Computed values

Ba2Sc4Os2SnGe (P4/nmm) | DFT-r2SCAN | theoretical density: 6.81 g/cm^3 | energy above the lowest-energy combination of other phases: 50 meV atom⁻¹ | energy of cohesion: 4.99 eV atom⁻¹ | electronic density of states at the Fermi level N(EF): 0.45 per eV per atom
(010)-oriented Pb15RhS32 surface (P1, No. 1) | DFT-r2SCAN | surface energy σ: 0.33 J/m^2
(111)-oriented Ni3Al2Ge surface (P4/mmm, No. 123), spin-paired calculation | DFT-r2SCAN | surface energy σ: 1.32 J/m^2
CsRh4GeSiAs (P4/nmm, No. 129) | DFT-r2SCAN | formation energy from the elements: -0.64 eV atom⁻¹
(001)-oriented AlP surface (P4/nmm, No. 129) | r2SCAN+rVV10 | electron affinity at the semilocal level: 5.02 eV | IE (semilocal DFT): 5.98 eV
FER-type zeolite SiO2 (Immm, No. 71) | DFT-r2SCAN | calculated Eg: 6.44 eV; vs lab value: SiO2 (hexagonal, P3121): band gap = 8.9 eV (direct)
NiPt (P4/mmm, No. 123) | DFT-r2SCAN (remark: the magnetic order is undecided) | net magnetic moment μ: 0.62 μ_B/atom; vs lab value: Ni0.5Pt0.5 (alloy, Fm-3m): saturation moment per atom = 0.22 μB (average moment per atom)
(110)-oriented Ni5PtZn2 surface (I4/mmm, No. 139) | DFT-r2SCAN | surface energy σ: 2.03 J/m^2
(120)-oriented Ag3PSe4 surface (Pmn2_1, No. 31) | DFT-r2SCAN (remark: perhaps lowered by a distortion) | surface energy σ: 0.19 J/m^2
CuTiS2 (R3m, No. 160) | DFT-r2SCAN | shear modulus G: 48 GPa | modulus of elasticity: 121 GPa
Ba26LaO27 (Fm-3m) | DFT-r2SCAN | formation energy from the elements: -2.78 eV atom⁻¹
La3Al2N3 (I4/mmm, No. 139) | DFT-r2SCAN | cell volume per atom: 18.3 Å3/atom
Hf6Ge7Se7 (Cmc2_1, No. 36) | r2SCAN+rVV10 | cell volume per atom: 18.9 Å3/atom
Li15CrO8 (Cm, No. 8) | DFT-HSE06 | calculated Eg: 2.92 eV
CaCdHf2O6 (R3, No. 146) | DFT-r2SCAN | cell volume per atom: 12.9 Å3/atom
TaMo3N6 (P6_3/mcm, No. 193) | DFT-r2SCAN | K0: 258 GPa